Computed values

1. V3W2Al (P4/mmm): r2SCAN+SOC calculated band gap 0.00 eV
2. InGaP2 (P3m1), -2.25% uniaxial strain along [1-100], other dimensions held: LDA calculated band gap 0.66 eV; vs measured: unstrained InGaP2 (phase not stated): band gap 1.8 eV
3. YWN3 (Pm): HSE06 calculated band gap 1.60 eV
4. Li2Be2PSb (P4mm), at the lattice parameters of Li2Be2PAs: PBEsol calculated band gap 0.41 eV
5. V2NbRu (P4/mmm): HSE06 calculated band gap 0.00 eV
6. GaS (Pnnm): WC calculated band gap 1.71 eV; vs measured: GaS (phase not stated): band gap 2.5 eV (indirect, bulk)
7. Nb2Pd (I4/mcm): LDA calculated band gap 0.00 eV
8. Sc2Se3 (Immm): HSE06 calculated band gap 1.46 eV; vs measured: Sc2Se3 (Fddd): band gap 2.13 eV
9. CsICl2 (caesium dichloroiodide) (R-3m): r2SCAN calculated band gap 2.54 eV
10. Ag2GeTe2S (Cmc21): r2SCAN calculated band gap 0.22 eV
11. SrPb3S4 (R-3m), -0.5% uniaxial strain along [1-100]: HSE06 calculated band gap 1.46 eV
12. K3InBr4 (I4/mmm), biaxial ε∥ = +3.6%, (001) plane: r2SCAN calculated band gap 2.93 eV
13. ScGaO2Se (P4mm): LDA calculated band gap 0.88 eV
14. HfCrC (P3m1): HSE12 calculated band gap 0.00 eV
15. Sr4GeSeI2 (P2/m): optB88-vdW calculated band gap 0.20 eV
16. Fe2P2O7 (iron(II) pyrophosphate) (C2/m): PBEsol (remark: doubtful: the cells may differ in a second way, such as a distortion that only some of them made, so their differences needn't come from the stated change) calculated band gap 0.30 eV
17. InGa2AlAs4 (P-42m): PBEsol+D3(BJ) calculated band gap 0.40 eV
18. MgCd2Zn2S5 (Imm2), biaxial ε∥ = +0.5%, (001) plane: HSE06 calculated band gap 2.76 eV
19. Mg2SrWO6 (C2/m): r2SCAN calculated band gap 3.41 eV
20. Zr6C2N (P-31m): optB88-vdW calculated band gap 0.00 eV
21. Ba3Sc4O9 (R-3), (11-20) in-plane biaxial strain of +4.5%, no out-of-plane cell relaxation: DD-r2SCANH calculated band gap 5.64 eV
22. Pt2Fe7 (P-31m): LDA calculated band gap 0.00 eV
23. ScGe2TaO6 (Amm2): RS-DDH calculated band gap 4.44 eV
24. BeCdZn2Se4 (Pmm2): HSE06 calculated band gap 2.44 eV
25. BaSrO2 (P4/mmm): r2SCAN0 calculated band gap 4.57 eV
26. GaAl3P2Sb2 (P-4m2): MS-B86bl calculated band gap 1.03 eV
27. CsK2F3 (P-3m1): HSE06 calculated band gap 7.87 eV
28. Cu2InGaSe2S2 (Fmm2), -1.5% uniaxial strain along [010]: PBEsol (remark: doubtful: the gap is so narrow that the bands may be crossed or inverted) calculated band gap 0.11 eV; vs measured: Cu2InGaSe2S2 (alloy, I-42d): band gap 1.56 eV (nanostructure, 295 K, optical absorption)
29. Ta2AuZn (Cmm2): HSEsol+SOC calculated band gap 0.00 eV
30. Ba4Ge3O10 (I4/mmm), at the lattice parameters of Ba4Sn3O10: HSE06 calculated band gap 1.28 eV
31. MgLa2GeO6 (R-3), at 15 GPa: evGW0@r2SCAN calculated band gap 7.19 eV
32. Al3AsSb2 (I-4m2), biaxial ε∥ = -1.2%, (001) plane: DD-RSH-CAM calculated band gap 1.54 eV